Q: What does GW (G₀W₀@PBE) give for ordered Si0.75Ge0.25O2 (C2, no. 5) (+3.38% shear, axes [010] and [001])?
A: The computed Eg is 8.1 eV.

Task: estimate the HSEsol result for Ag2InAlO4 (P1, no. 1).
Answer: computed Eg 2.0 eV

Task: estimate the optB88-vdW result for NbMo2WS8 (Imm2, no. 44).
Answer: computed Eg 0.0 eV

Q: What does rSCAN give for NbVO5 (Cm, no. 8) (+6.75% shear, axes [010] and [100])?
A: The computed Eg is 2.1 eV.

Q: What does HSE06@PBE give for Ga5AlP3As3 (Pmm2, no. 25) (uniaxial strain ε = +2% along [001])?
A: The computed Eg is 1.9 eV.

Q: What does DFT-r2SCAN give for NaAsSeTe (R3m, no. 160) (at the lattice parameters of NaSbSeTe)?
A: The computed Eg is 0.7 eV.

Task: estimate the DFT-PBEsol result for Sn2HfTiO6 (Fm-3m, no. 225).
Answer: computed Eg 1.7 eV

Task: estimate the HSE06@PBE result for hexagonal CsMgCl3 (P63/mmc, no. 194) ((0001)-plane biaxial strain: -1.2%).
Answer: computed Eg 6.5 eV
Measurements on unstrained CsMgCl3 (P63/mmc) find a band gap of 8.5 eV.

Q: What does DFT-PBE give for PbZnSSe (P3m1, no. 156)?
A: The computed Eg is 0.9 eV.

Q: What does PBE+D4 give for cinnabar-type HgSe (P3221, no. 154)?
A: The computed Eg is 0.6 eV.
Experiment gives HgSe (F-43m) a band gap of 0.0 eV (zero-gap material).

Task: estimate the DFT (LDA) result for a two-dimensional (2D) nanosheet of SnO (+1.5% in-plane uniaxial strain perpendicular to the shortest lattice vector).
Answer: computed Eg 2.8 eV

Task: estimate the GW (G₀W₀@PBE) result for zinc-blende CdTe (uniaxial strain ε = +1% along [001]).
Answer: computed Eg 1.2 eV
Experiment gives unstrained CdTe (F-43m) a band gap of 1.44 eV.

Task: estimate the DFT-r2SCAN result for Y3AlO6 (R3, no. 146) (under biaxial strain of +1.6% in the (0001) plane, other dimensions fixed).
Answer: computed Eg 5.1 eV

Task: estimate the DFT-PBE result for In2TeO3 (Pma2, no. 28) (remark: doubtful: so small a gap may close between the k-points).
Answer: computed Eg 0.0 eV

Q: What does DFT-r2SCAN give for HfGeO4 (Cmmm, no. 65) (at the lattice parameters of HfSnO4)?
A: The computed Eg is 1.1 eV.

Task: estimate the DFT (LDA) result for ordered Ge0.25Si0.75 (Pmm2, no. 25) (external pressure of 4 GPa).
Answer: computed Eg 0.3 eV